Simulation summary

Crystal & Space group & Case & Method & Calculated VBM–CBM gap [eV] & experiment \\
\hline
Hf$_{3}$STe$_{5}$ & P3m1, no. 156 & - & r²SCAN+rVV10 & 0.00 & - \\
Al5As3Se3 & Pmm2 & - & HSE12s+SOC & 2.05 & - \\
LaNiSi & I4$_{1}$md, no. 109 & - & rev-vdW-DF2 & 0.00 & band gap 0 eV (a metal, no gap) \\
MnCoPtNi & Pmmm & -0.75% biaxial strain in the (001) plane & HSE06 & 0.00 & - \\
Mg$_{4}$SeTe$_{3}$ & I-42m, no. 121 & (001) in-plane biaxial strain of -1.6% & GW (G₀W₀@PBE) & 3.54 & - \\
K3VSe4 & I-43m & on the lattice of Tl3VSe4 & r²SCAN & 1.31 & - \\
BeZn$_{3}$S$_{4}$ & Amm2, no. 38 & - & HSE06 & 3.90 & - \\
AgPS & Pnma & - & r²SCAN & 0.36 & - \\
W2MoSi6 & C222 & - & MN12-SX & 0.36 & - \\
MgBeZn4Se6 & P3m1 & - & revM06 & 4.38 & - \\
CdB$_{2}$PbO$_{6}$ & R-3, no. 148 & - & HSE06 & 2.83 & - \\
NaAlSe$_{2}$ & C2/c, no. 15 & (001) in-plane biaxial strain of -0.8% & HISS & 4.07 & - \\